Computed values

DFT (PBEsol) predicts that tungsten phosphide (space group P-6m2) has an electronic density of states near the Fermi level (within about 0.2 eV) of 0.380 states/eV per atom and a mean Fermi speed of 6.846 10⁵ m/s. rev-vdW-DF2 predicts that 2H-gallium(III) arsenide ([11-20] axis strained uniaxially by -2.25%) has a V/N of 22.7 Å³/atom. In experiments on unstrained GaAs (F-43m), the volume is 22.59 Å³/atom (diffraction). DFT-LDA gives a sheet of HfPtSe2Te2 (+1.5% biaxial strain in its plane) a calculated band gap E$_g$ of 0.24 eV. DFT (PBE) predicts that HfZrTiN3 (space group Imm2) (-3% biaxial strain in the (001) plane, other dimensions held) has a mean distance to the closest neighbouring atom of 2.167 angstrom, a shortest bond length from Zr to its first coordination sphere of 2.173 angstrom and a longest Zr bond length in the first coordination shell of 2.282 angstrom. PBE+U predicts that CsKMnF$_6$ (space group F-43m) (lattice fixed to that of CsRbMnF$_6$) has a net magnetization of 0.33 μ_B/atom. PET-OMAD-S (machine-learned potential) gives Hg$_3$Bi$_2$ (space group P-3m1) (remark: doubtful: it relaxed to a cell whose proportions differ from the given one's by over 8%) a V/N of 28.8 Å³/atom. DFT-LDA predicts that Ga3PAs2 (space group P3m1) (-2% uniaxial strain along [1-100]) has a calculated E$_g$^dir of 0.600 eV. SevenNet-l3i5 (machine-learned potential) predicts that Cu$_2$InAlO$_4$ (space group P-31m) has a Voigt–Reuss–Hill shear modulus of 53.31 GPa, a Hill Young's modulus E$_H$ of 143.1 GPa, a largest normal-mode wavenumber at the simulation cell's Brillouin-zone center of 734.0 1/cm and a total-energy difference E − E(ordered P-3m1) of -48.51 meV per atom. MACE-MPA-0 (machine-learned potential) predicts that Ru$_2$NiSi$_6$ (space group Immm) has a bulk modulus K of 174 GPa. DFT (PBEsol) predicts that niobium diboride (space group P6/mmm) (lattice fixed to that of VB$_2$) has a second-order elastic constant C$_{13}$ of 407.3 GPa, a second-order elastic constant C$_{33}$ of 902.0 GPa, a second-order elastic constant C$_{44}$ of 439.8 GPa, a ν$_{VRH}$ of 0.238, an aggregate compressional wave velocity V$_P$ of 11.26 km/s and a speed of sound (shear waves, polycrystal) of 6.605 km/s. PET-OMat-S (machine-learned potential) gives AlCo$_6$InN$_2$ (space group P4/mmm) a V/N of 10.9 Å³/atom. MACE-MPA-0 (machine-learned potential) predicts that BiIn$_3$O$_6$ (space group R3) has a Voigt–Reuss–Hill shear modulus of 50.46 GPa, a Hill Young's modulus E$_H$ of 134.3 GPa, a second-order elastic constant C$_{11}$ of 224.8 GPa, a second-order elastic constant C$_{12}$ of 124.0 GPa, a second-order elastic constant C$_{13}$ of 90.98 GPa and a second-order elastic constant C$_{33}$ of 158.7 GPa. DFT (PBE) gives vanadium dioxide (space group P3$_1$21) (remark: doubtful: differences from other cells or methods may come from unequal k-meshes, smearings or other settings) a largest local magnetic moment (spin contribution) of 0.758 μ_B. DFT (PBE) predicts that Zr$_2$WPtSi$_4$ (space group Pm) has an average distance from the Zr site to its first coordination shell of 2.903 angstrom. PBE+D3 predicts that sodium metathioborate (space group P2$_1$/c) ((001)-plane biaxial strain: +2.25%) has a calculated E$_g$^dir of 2.115 eV. DFT (PBE) gives InAlPSb (space group R3m) a lowest optical phonon frequency at Γ (imaginary shown as negative) of 51.62 1/cm. PW91 gives GeSSe (space group P3m1) (remark: doubtful: it includes the strain energy of another functional's geometry) a formation energy of -0.14 eV per atom. GFN1-xTB (tight binding) predicts that WCo$_3$Si$_8$ (space group Cmmm) (remark: doubtful: it relaxed to a cell whose proportions differ from the given one's by over 8%) has a lowest optical phonon frequency at Γ (imaginary shown as negative) of -81.73 1/cm. HSE06@PBE predicts that Al<sub>4</sub>GaInAs<sub>6</sub> (space group C222) has a calculated band gap E$_g$ of 1.93 eV. DFT (PBEsol) gives B1 magnesium sulphide ([001] axis strained uniaxially by -1.5%) an energy difference ΔE with respect to the unstrained lattice of 1.777 meV per atom and a σ (uniaxial, tension positive) of -2.229 GPa. Tersoff (force field) predicts that zinc-blende SiGe (strained +3.38% in shear between [110] and [001]) has an energy difference ΔE with respect to the unstrained lattice of 5.275 meV per atom and a shear stress τ of 2.346 GPa. DFT (PBE) predicts that BaCuF$_4$ (space group Cmc2$_1$) ((001) in-plane biaxial strain of +3%, no out-of-plane cell relaxation) has a mean distance to the closest neighbouring atom of 2.148 angstrom, a shortest bond length from Cu to its first coordination sphere of 1.993 angstrom and a longest Cu bond length in the first coordination shell of 2.216 angstrom. MACE-MPA-0 (machine-learned potential) predicts that Hf$_2$NbCr$_2$N$_5$ (space group R3m) has a lowest optical phonon frequency at Γ (imaginary shown as negative) of 79.92 1/cm. DFT-LDA gives In$_3$GaS$_4$ (space group P3m1) a calculated E$_g$^dir of 0.565 eV.